Computed values

HSE06 run on Ti3NbC (space group Pm-3m) finished: cell volume per atom = 14.9 Å3/atom
r²SCAN+D4 run on MgCd2HgSeTe3 (space group Cm) finished: cell volume per atom = 32.9 Å3/atom
PET-OMat-S (machine-learned potential) run on BaSrMg₂SiGe (space group Imm2) finished: cell volume per atom = 27.8 Å3/atom
optB88-vdW run on LuScAs2O8 (space group I-4m2) finished: cell volume per atom = 12.4 Å3/atom
GFN1-xTB (tight binding) run on Sn3SiGe4 (space group Pmm2), at 1.5 GPa finished: cell volume per atom = 26.4 Å3/atom
PBEsol run on MgO (space group P3m1) finished: cell volume per atom = 11.9 Å3/atom [lab value: MgO (Fm-3m): volume = 9.35 Å³/atom (300 K, diffraction)]
PET-OMat-S (machine-learned potential) run on Gd₂MnFe₂ (space group Immm), pressurized to 7.5 GPa finished: cell volume per atom = 16.9 Å3/atom
SCAN+rVV10 run on K₂Ag₂SeTe (space group P6̄m2) finished: cell volume per atom = 28.5 Å3/atom
r2SCAN run on CsAlS₂ (space group C2/c), +2.4% [010] uniaxial strain finished: cell volume per atom = 31.7 Å3/atom
TPSS run on rhombohedral BaTiO₃ (space group R3m), biaxial ε∥ = -0.8%, (112̄0) plane finished: cell volume per atom = 12.7 Å3/atom [lab value: unstrained BaTiO3 (R3m): volume = 12.83 Å³/atom (diffraction)]
optB88-vdW run on AlB₄N₃P₂ (space group Imm2) finished: cell volume per atom = 9.4 Å3/atom
vdW-DF3-opt1 run on Ca₃GaO (space group Pm3̄m) finished: cell volume per atom = 21.0 Å3/atom
HSE06 run on ScSi₂ (space group Cmcm) finished: cell volume per atom = 16.6 Å3/atom [lab value: ScSi2 (P6/mmm): volume = 15.02 Å³/atom (diffraction)]
PBEsol run on GaAl₄As₃N₂ (space group R3m) finished: cell volume per atom = 17.6 Å3/atom
OFR2 run on Ga₃N₂As (space group P3m1) finished: cell volume per atom = 14.7 Å3/atom
PET-OMAD-S (machine-learned potential) run on Sc₂CuAg (space group P4/mmm) finished: cell volume per atom = 18.0 Å3/atom
HSE06 run on CuHg₂AlSe₃S (space group Cm) finished: cell volume per atom = 24.6 Å3/atom
r2SCAN run on MgHgZnCdTe₄ (space group Cm), biaxial ε∥ = -2%, (010) plane finished: cell volume per atom = 32.6 Å3/atom
r2SCAN run on GaBN2 (space group P-4m2) finished: cell volume per atom = 8.4 Å3/atom
HSEsol run on BeZnS2 (space group Pmc21) finished: cell volume per atom = 16.5 Å3/atom
LDA run on ZrNbTiN₃ (space group P6₃22) finished: cell volume per atom = 10.8 Å3/atom
LDA run on TiMo3N4 (space group P-3m1) finished: cell volume per atom = 9.6 Å3/atom
HSE06 run on cubic Ca₂Si finished: cell volume per atom = 30.8 Å3/atom
optPBE-vdW run on paramontroseite VO₂, biaxial ε∥ = +2%, (001) plane finished: cell volume per atom = 11.0 Å3/atom [lab value: unstrained VO2 (Pnma): volume = 11.21 Å³/atom (diffraction)]